Task: estimate the r²SCAN+D3(BJ) result for CaMo2O4 (Cmcm).
Answer: computed energy gap 0.00 eV

Task: estimate the PET-OMat-S (machine-learned potential) result for Mg3Zr (Cmmm).
Answer: cell volume per atom 22.4 Å³ per atom

Task: estimate the HSE06 result for BaMgTe2 (R3m) (remark: doubtful).
Answer: m_e* 0.68 m_e

Task: estimate the r²SCAN result for FrGaO2 (I-42d).
Answer: cell volume per atom 18.5 Å³ per atom

Q: What does HSE06 give for ScHf3Nb2 (P-62m) (on the lattice of ScHf3Zr2)?
A: The electronic density of states near the Fermi level (within about 0.2 eV) is 0.937 states/eV per atom.

Task: estimate the PET-MAD-S 1.6 (machine-learned potential) result for MgLaNS (R3m).
Answer: frequency of the lowest Γ-point optical mode (negative values denote imaginary frequencies) 118.5 1/cm

Task: estimate the M06-2X result for Ba4Hf3ZrO12 (P4/mmm).
Answer: computed direct band gap 8.429 eV

Task: estimate the PET-MAD-S 1.6 (machine-learned potential) result for BaLa2Zn3 (P4/mmm).
Answer: formation energy from the elements -0.27 eV/atom

Task: estimate the PBEsol result for ordered Sc0.5In0.5N (P3m1) (-4.5% uniaxial deformation along [1-100], cell otherwise fixed).
Answer: computed energy gap 1.44 eV

Q: What does PBEsol+DMFT give for Pd2AgAu (P2/m)?
A: The computed energy gap is 0.00 eV.

Q: What does r²SCAN give for GaBP2 (P-4m2) (uniaxial [100] strain of -0.8%)?
A: The cell parameter along the c axis is 5.155 Å, the volumetric mass density is 3.801 g/cc, the average distance from each atom to its closest neighbor is 2.107 Å, the smallest first-neighbour distance of phosphorus is 2.043 Å, the maximum first-shell P–neighbour separation r_max is 2.292 Å and the average transverse strain is 0.130 %.

Task: estimate the PBEsol result for In3Al4P7 (R3m) (+3.6% uniaxial deformation along [1-100], cell otherwise fixed).
Answer: frequency of the lowest Γ-point optical mode (negative values denote imaginary frequencies) 37.21 1/cm, average high-frequency dielectric constant 9.528 and static refractive index n(0) averaged over directions 3.087

Task: estimate the HISS result for NbAl (P2_13) (lattice fixed to that of NbSn).
Answer: computed energy gap 0.00 eV

Task: estimate the PBEsol result for EuAg5 (F-43m) (remark: doubtful).
Answer: electronic density of states near the Fermi level (within about 0.2 eV) 1.051 states/eV per atom

Q: What does revPBE0 give for CdBe3SeTe3 (R3m) (at a pressure of 2 GPa)?
A: The computed direct band gap is 3.534 eV.

Task: estimate the r²SCAN result for Ir2CuTa (Fm-3m).
Answer: frequency of the lowest Γ-point optical mode (negative values denote imaginary frequencies) 157.4 1/cm

Q: What does Stillinger-Weber (force field) give for 4H-zinc(II) sulfide?
A: The cell volume per atom is 19.8 Å³ per atom.
As measured, it has a volume of 19.81 Å³/atom (4-layer polytype, diffraction).

Q: What does PBEsol+SOC give for Fe2Co4AlGaC2 (I4/mmm)?
A: The electronic density of states near the Fermi level (within about 0.4 eV) is 0.940 states/eV per atom, the max. atomic spin moment m_s is 0.484 Bohr magnetons and the maximum absolute local orbital moment is 0.035 Bohr magnetons.

Task: estimate the r²SCAN result for Mo2Co3Ag (P-6m2).
Answer: formation energy from the elements 0.36 eV/atom

Task: estimate the PBEsol result for RbCsPtF6 (P312) (remark: without LO-TO splitting).
Answer: highest phonon wavenumber at q = 0 (without LO–TO splitting) 567 1/cm

Task: estimate the r²SCAN result for Mg3ZnGe2O8 (R-3m).
Answer: frequency of the lowest Γ-point optical mode (negative values denote imaginary frequencies) 146.4 1/cm, average lattice thermal conductivity at room temperature 18.91 W m-1 K-1, κ_lat ⊥ c at room temperature 19.17 W m-1 K-1, lattice thermal conductivity κ_L along c at room temperature 18.41 W m-1 K-1 and direction-averaged lattice contribution to the thermal conductivity at room temperature with every element isotopically pure 19.51 W m-1 K-1

Q: What does PBEsol give for ordered AlP0.25As0.75 (P-4m2) ((001) biaxial strain, ε = +3%)?
A: The frequency of the lowest Γ-point optical mode (negative values denote imaginary frequencies) is 83.98 1/cm, the average lattice thermal conductivity at room temperature is 41.99 W m-1 K-1, the κ_lat ⊥ c at room temperature is 47.09 W m-1 K-1, the lattice thermal conductivity κ_L along c at room temperature is 31.79 W m-1 K-1 and the direction-averaged lattice contribution to the thermal conductivity at room temperature with every element isotopically pure is 41.99 W m-1 K-1.

Q: What does rSCAN give for L12-ordered Pt3Cu?
A: The formation energy from the elements is -0.13 eV/atom.

Q: What does SG4 give for TiAg (P4/mmm)?
A: The cell volume per atom is 16.3 Å³ per atom.
Measurements on it find a volume of 17.17 Å³/atom (diffraction).

Q: What does HSE06 give for Mg4YSc3Ir2 (Amm2) ((010) biaxial strain, ε = -1.5%)?
A: The cell volume per atom is 21.3 Å³ per atom.

Q: What does HSEsol give for Sc2AlN3 (Immm)?
A: The computed energy gap is 1.47 eV.

Q: What does PBEsol give for ScInAl2N4 (C2/m)?
A: The Debye characteristic temperature from elastic data is 780.0 K.

Q: What does HSE06 give for Mo6RuAg (Pm-3)?
A: The computed energy gap is 0.00 eV.

Q: What does r²SCAN give for RbAgTe (P4/nmm)?
A: The m_e* is 0.17 m_e.

Q: What does PBEsol give for CaHgO2 (P6_3/mmc)?
A: The m_h* (harmonic average over directions) is 1.187 m_e, the G_H is 16.91 GPa, the Young's modulus (Voigt–Reuss–Hill average) is 47.20 GPa, the c11 is 95.05 GPa, the c12 is 38.85 GPa and the c13 is 57.06 GPa.

Task: estimate the PBEsol+U result for GdIr2Ga2 (I4/mmm) (-1% uniaxial strain along [001]).
Answer: net magnetization 1.44 Bohr magnetons per atom

Task: estimate the PET-OMat-S (machine-learned potential) result for GdGa3O6 (R3) (uniaxial [0001] strain of +2.4%).
Answer: strain-induced change in total energy 3.423 meV/atom and uniaxial stress σ (positive in tension) 4.020 GPa